DFT results

TaGe2 in P6222
functional: PBE
mean density of states in a window of roughly ±0.2 eV centred on E_F: 0.366 states/eV per atom

SiSn in P63mc
functional: HSE06@PBE
calculated E_gap: 0.68 eV

trigonal In2SeS in P-3m1, #164, isolated sheet, 2 layers
functional: LDA
electron affinity (EA): 5.16 eV

rhombohedral RuCuAl4 in R-3m, #166, neutral copper on the ruthenium site (CuRu), 24-atom cell
functional: LDA
mean density of states in a window of roughly ±0.4 eV centred on E_F: 0.382 states/eV per atom

palladium ditelluride, (10-10) slab, about 11 Å thick, with I for the outermost Te
functional: PBEsol
vacuum work function: 5.20 eV

tetragonal WMo3 in P4/mmm, #123, niobium substituting for tungsten (NbW), under +1.5% of biaxial strain in the (001) plane, 12.5% Nb
functional: PBEsol
mean density of states in a window of roughly ±0.4 eV centred on E_F: 0.584 states/eV per atom

trigonal CoPdNi (11-20) surface in P3m1, #156, 7.8 Å film
functional: vdW-DF2
remark: doubtful: it includes the strain energy of another functional's geometry
surface energy per unit area: 1.35 J/m²

α-germanium selenide in Pnma, #62, isolated sheet, 4 layers
functional: LDA (VWN)
calculated direct band gap: 0.825 eV
measured: GeSe (Pnma): smallest direct gap 1.52 eV (nanostructure, 4 layers, diffuse reflectance)

CaCu5-type YNi5, hafnium substituting for yttrium (HfY), 1 in 6
functional: LDA
remark: doubtful: it includes the strain energy of another functional's geometry
substitution energy: 0.06 eV

tetragonal Cd3ZnS4 in P-42m, #111, under -0.5% of biaxial strain in the (001) plane
functional: PBE0
calculated largest energy gap near the Fermi level: 3.063 eV
calculated E_LUMO − E_HOMO: 3.063 eV

2H-WSSe, isolated sheet, 1 layer
functional: PBE
remark: doubtful
electron effective mass m*: 0.64 m₀

monoclinic BiSbSTe2 in Pm, #6
functional: LDA
remark: without LO-TO splitting
highest-frequency Γ mode without LO–TO splitting: 227 cm-1

R8 germanium (11-20) surface, 6.2 Å film, hydrogen-capped
functional: PBE
electron affinity (EA): 3.73 eV

orthorhombic TaNb2C3 in Immm, #71
functional: PBEsol
V/N: 11.0 Å³ per atom

hexagonal NbMoN2 in P-6m2, #187, neutral vacancy on the nitrogen sublattice (VN), 48-atom cell
functional: r2SCAN+D3(BJ)
mean density of states in a window of roughly ±0.4 eV centred on E_F: 0.412 states/eV per atom

Zn3Si2GeN6 in C2/m
functional: PBEsol
V/N: 8.9 Å³ per atom